{"formula": "Ruddlesden–Popper Li₂Nb₂O₇Sr", "sg": "I4/mmm", "case": "+3% biaxial strain in the (001) plane", "lab value": "unstrained Li2Nb2O7Sr (I4/mmm): a = 3.958, c = 18.011 Å (diffraction)", "xc": "DFT-PBEsol", "lattice constant a [Å]": 4.066, "lattice constant c [Å]": 17.31, "density [g/cm³]": 4.635, "mean distance to the nearest neighbour [Å]": 2.044, "shortest distance from Sr to its first shell of neighbours [Å]": 2.767, "longest distance from Sr to its first shell of neighbours [Å]": 2.875}
{"formula": "barium indium niobate", "sg": "P4/mmm", "case": "+1% biaxial strain in the (001) plane", "xc": "SevenNet-l3i5 (machine-learned potential)", "volume [Å³/atom]": 15.2}
{"formula": "NaLiTa2O6", "sg": "R3", "xc": "DFT-PBE", "volume [Å³/atom]": 12.5}
{"formula": "Co₄HfSi₄Zr", "sg": "Cmmm", "xc": "DFT-PBE", "volume [Å³/atom]": 13.4}
{"formula": "Hf₂O₆Ti", "sg": "P-3m1", "case": "at 20 GPa", "xc": "DFT-PBEsol", "change in volume [%]": -6.412}
{"formula": "AlKO₆Sn₂", "sg": "P4/mmm", "xc": "DFT-PBEsol", "volume [Å³/atom]": 12.7}
{"formula": "InAl4P3As2", "sg": "R3m", "case": "+1.6% biaxial strain in the (0001) plane", "xc": "DFT-PBE", "strain normal to the (0001) plane [%]": -0.791}
{"formula": "BaGaNi₂Si", "sg": "I4mm", "xc": "DFT-PBE", "density [g/cm³]": 5.765, "mean distance to the nearest neighbour [Å]": 2.538, "lattice constant a [Å]": 4.212, "lattice constant c [Å]": 11.45, "mean distance from the Ga site to its 4 nearest neighbours [Å]": 2.388}
{"formula": "NbO₈TaV₂", "sg": "C222", "xc": "DFT-PBE", "longest distance from O to its first shell of neighbours [Å]": 2.080}
{"formula": "Co₃IrSi₄", "sg": "R3", "case": "+2% uniaxial strain along [0001]", "xc": "SevenNet-0 (machine-learned potential)", "energy relative to the unstrained cell [meV/atom]": 2.835, "uniaxial stress, positive in tension [GPa]": 3.817}
{"formula": "N₂Zr₃", "sg": "R3m", "xc": "PET-OMat-S (machine-learned potential)", "elastic constant C44 [GPa]": 33.05, "Poisson's ratio (Hill average)": 0.343, "longitudinal speed of sound in a polycrystal [km/s]": 5.951, "transverse speed of sound in a polycrystal [km/s]": 2.912, "elastic Debye temperature [K]": 397.8}
{"formula": "C₂MoSi", "sg": "P3m1", "case": "-1.5% biaxial strain in the (0001) plane", "xc": "DFT-PBE", "volume [Å³/atom]": 11.4}
{"formula": "ordered In₀.₅Ga₀.₅N", "sg": "P3m1", "case": "-3% uniaxial strain along [1-100]", "xc": "DFT-PBE", "lattice constant a [Å]": 3.332, "lattice constant c [Å]": 5.590, "density [g/cm³]": 6.436, "mean distance to the nearest neighbour [Å]": 2.005, "shortest distance from N to its first shell of neighbours [Å]": 1.943, "longest distance from N to its first shell of neighbours [Å]": 2.194}
{"formula": "tetragonal perovskite barium titanate", "case": "+0.8% biaxial strain in the (110) plane", "lab value": "unstrained BaTiO3 (P4mm): smallest direct gap 3.05 eV (298 K, optical absorption)", "xc": "PBEsol0", "theoretical smallest direct gap [eV]": 4.320}
{"formula": "Fe₄Sb₂Zr₃", "sg": "P-62m", "xc": "DFT-PBE", "volume [Å³/atom]": 17.1}
{"formula": "ordered HfS₀.₅Se₁.₅", "case": "isolated sheet", "xc": "DFT-PBE", "electron affinity [eV]": 5.03}